First-principles data

Within r²SCAN, Hg replacing Ga in ordered In0.75Ga0.25P in Pm (1-in-4 replacement) is found to have a calculated largest spacing between adjacent energy levels near the Fermi level of 1.072 eV and a calculated occupied-unoccupied gap of 0.000 eV. When In0.75Ga0.25P (P63mc) is measured, the band gap is 1.6 eV (nanostructure, 10 K, photoluminescence assigned to band-to-band emission).
NaFe2BiO6 in R3 was studied in HSE06, where its calculated largest spacing between adjacent energy levels near the Fermi level equals 0.608 eV, its calculated occupied-unoccupied gap equals 0.608 eV and its max. atomic spin moment m_s equals 3.967 μ_B.
Sb replacing Ge (3-fold site) in ZrGe2N4 in R3m (1-in-8 replacement) was studied in OFR2, where its calculated largest spacing between adjacent energy levels near the Fermi level equals 0.285 eV and its calculated occupied-unoccupied gap equals 0.000 eV.
Within HSE06+D3(BJ), Nb2Mo2O11 in R-3m is found to have a calculated largest spacing between adjacent energy levels near the Fermi level of 3.533 eV and a calculated occupied-unoccupied gap of 3.533 eV.
SrCa2Te3 in P-3m1 was studied in HSE06, where its calculated largest spacing between adjacent energy levels near the Fermi level equals 2.357 eV and its calculated occupied-unoccupied gap equals 2.357 eV.
Lu replacing Hf (site 1 of 2) in Hf2Ti2S5Se3 in P3m1 (1-in-8 replacement) was studied in HSE06+D3(BJ) (remark: doubtful: a missing or small moment may come from starting with too little spin, or none), where its calculated largest spacing between adjacent energy levels near the Fermi level equals 0.454 eV and its calculated occupied-unoccupied gap equals 0.000 eV.
Within N12-SX, Se replacing S in AgHS in Ama2 (1-in-8 replacement) is found to have a calculated largest spacing between adjacent energy levels near the Fermi level of 1.952 eV and a calculated occupied-unoccupied gap of 1.952 eV.
Zn6S5Se in Pm was studied in r2SCAN0, where its calculated largest spacing between adjacent energy levels near the Fermi level equals 4.046 eV and its calculated occupied-unoccupied gap equals 4.046 eV.
Within LDA, Co replacing Al in 2H-CuAlO2 (1-in-8 replacement) is found to have a calculated largest spacing between adjacent energy levels near the Fermi level of 0.951 eV and a calculated occupied-unoccupied gap of 0.951 eV.
Ga replacing Cd in chalcopyrite CdSiAs2 in I-42d (1-in-10 replacement) was studied in WC, where its calculated largest spacing between adjacent energy levels near the Fermi level equals 0.366 eV and its calculated occupied-unoccupied gap equals 0.000 eV. Measurements on undoped CdSiAs2 (chalcopyrite, I-42d) find a band gap of 1.6 eV (298 K).
Within r²SCAN, Mg replacing Fe in Rb3FeO3 in C2/m (1-in-6 replacement) (remark: doubtful) is found to have a calculated largest spacing between adjacent energy levels near the Fermi level of 1.344 eV.
Within HSE06, Re substituting for Sn in Cd2SnO4 in Pbam (1 in 4) is found to have a calculated largest spacing between adjacent energy levels near the Fermi level of 1.049 eV, a calculated occupied-unoccupied gap of 0.332 eV and a cell spin magnetic moment of 3 μ_B.
Within HSE06, an isolated sheet of VSe2 is found to have a calculated largest spacing between adjacent energy levels near the Fermi level of 1.175 eV, a calculated occupied-unoccupied gap of 1.175 eV and a max. atomic spin moment m_s of 1.248 μ_B.
Within AM05, Br substituting for O (next to 2 Ga and 1 Ta) in wolframite-type GaTaO4 in P2/c (1 in 16) is found to have a calculated largest spacing between adjacent energy levels near the Fermi level of 2.689 eV and a calculated occupied-unoccupied gap of 0.000 eV. In experiments on undoped GaTaO4 (P2/c), the band gap is 4.61 eV (powder, diffuse reflectance).
Cl replacing O in LaVO4 in I41/a (x_Cl = 3.12%) was studied in HSE06, where its calculated largest spacing between adjacent energy levels near the Fermi level equals 3.028 eV, its calculated occupied-unoccupied gap equals 3.028 eV, its cell spin magnetic moment equals 1 μ_B and its max. atomic spin moment m_s equals 0.769 μ_B. Measurements on LaVO4 (P21/c) find an optical gap of 3.4 eV (roughly, from a Tauc plot that assumes an indirect gap, at room temperature, by diffuse reflectance, on a polycrystal).
A neutral vacancy on the N sublattice (next to 4 Al) in AlBN2 in P-4m2 (supercell size: 32 atoms) was studied in DD-r2SCANH (remark: doubtful), where its calculated largest spacing between adjacent energy levels near the Fermi level equals 2.141 eV.
Sr replacing Mg in layered hexagonal MgMoN2 (1-in-8 replacement) was studied in DD-RSH-CAM, where its calculated largest spacing between adjacent energy levels near the Fermi level equals 1.139 eV and its calculated occupied-unoccupied gap equals 1.139 eV.
Within CAM-B3LYP, a neutral Rb vacancy in Cs3RbHg2Sn2 in Pm (32-atom cell) (remark: doubtful) is found to have a calculated largest spacing between adjacent energy levels near the Fermi level of 2.191 eV and a calculated occupied-unoccupied gap of 2.191 eV.
Within r²SCAN, Sn replacing P (4-fold site) in LiP in P21/c (1-in-32 replacement) is found to have a calculated largest spacing between adjacent energy levels near the Fermi level of 0.490 eV and a calculated occupied-unoccupied gap of 0.094 eV.
Within r²SCAN, As replacing O (site 3 of 5) in B-type Gd2O3 (1-in-18 replacement) is found to have a calculated largest spacing between adjacent energy levels near the Fermi level of 2.371 eV and a calculated occupied-unoccupied gap of 0.424 eV. As measured, Gd2O3 (C2/m) has an optical gap of 5.1 eV (roughly, at an unstated temperature, by electron energy-loss spectroscopy, on a thinned polycrystal).
Within GFN1-xTB (tight binding), ordered Si0.5Ge0.5 in Pmma is found to have a calculated largest spacing between adjacent energy levels near the Fermi level of 0.268 eV and a calculated occupied-unoccupied gap of 0.268 eV. In experiments on Si0.5Ge0.5 (alloy, amorphous), the optical gap is 1.45 eV (film, hydrogenated a-Si,Ge:H, about 50 at.% Ge, glow discharge, Tauc plot).
A neutral vacancy on the As sublattice (9-fold site) in K3NaCu2As2 in Pm (supercell size: 32 atoms) was studied in SCAN0 (remark: doubtful), where its calculated largest spacing between adjacent energy levels near the Fermi level equals 1.403 eV.
Ge replacing Mg in MgB4 in Pnma (1-in-8 replacement) was studied in HSE06, where its calculated largest spacing between adjacent energy levels near the Fermi level equals 0.397 eV and its calculated occupied-unoccupied gap equals 0.397 eV.
Within HSE06, a neutral Sb-on-P antisite in Al5PSb4 in Imm2 (70-atom cell) is found to have a calculated largest spacing between adjacent energy levels near the Fermi level of 1.438 eV and a calculated occupied-unoccupied gap of 1.438 eV.
Within HSE06+D3(BJ), the neutral H self-interstitial in LiYB4H16 in P-42m (supercell size: 44 atoms) is found to have a calculated largest spacing between adjacent energy levels near the Fermi level of 3.654 eV, a calculated occupied-unoccupied gap of 3.654 eV, a cell spin magnetic moment of 1 μ_B and a max. atomic spin moment m_s of 0.354 μ_B.
Within LDA, Sb replacing Si in Zn2GeSi2O8 in C2/m (x_Sb = 25%) is found to have a calculated largest spacing between adjacent energy levels near the Fermi level of 1.499 eV and a calculated occupied-unoccupied gap of 0.000 eV.
Within HISS, a neutral In-on-Al antisite (site 3 of 4) in InAl4P4As in Imm2 (30-atom cell) is found to have a calculated largest spacing between adjacent energy levels near the Fermi level of 2.248 eV and a calculated occupied-unoccupied gap of 2.248 eV.
Within HISS+SOC, AuCoS2 in P2/c is found to have a calculated largest spacing between adjacent energy levels near the Fermi level of 0.869 eV and a calculated occupied-unoccupied gap of 0.869 eV.
Ni replacing Mg in MgSiO3 post-perovskite in Cmcm (1-in-10 replacement) was studied in DD-r2SCANH, where its calculated largest spacing between adjacent energy levels near the Fermi level equals 8.008 eV, its calculated occupied-unoccupied gap equals 8.008 eV, its cell spin magnetic moment equals 2 μ_B and its max. atomic spin moment m_s equals 1.763 μ_B. In experiments on undoped MgSiO3 (enstatite, Pbca), the band gap is 8.8 eV (300 K, normal-incidence specular reflectance).
Ba replacing Sr in SrAl4O7 in C2/c (1-in-4 replacement) was studied in r2SCANh, where its calculated largest spacing between adjacent energy levels near the Fermi level equals 5.263 eV and its calculated occupied-unoccupied gap equals 5.263 eV. As measured, SrAl4O7 (C2/c) has an optical gap of 5.11 eV (powder, doped with 15% Dy3+, combustion synthesis, UV absorption).
Within r2SCAN+D3(BJ), a neutral vacancy on the N sublattice (next to 6 Sc) in ordered Sc0.5In0.5N in Pmmm (supercell size: 24 atoms) is found to have a calculated largest spacing between adjacent energy levels near the Fermi level of 0.866 eV and a calculated occupied-unoccupied gap of 0.000 eV.
AgCN4H4 in P-1 was studied in LDA, where its calculated largest spacing between adjacent energy levels near the Fermi level equals 2.634 eV and its calculated occupied-unoccupied gap equals 2.634 eV.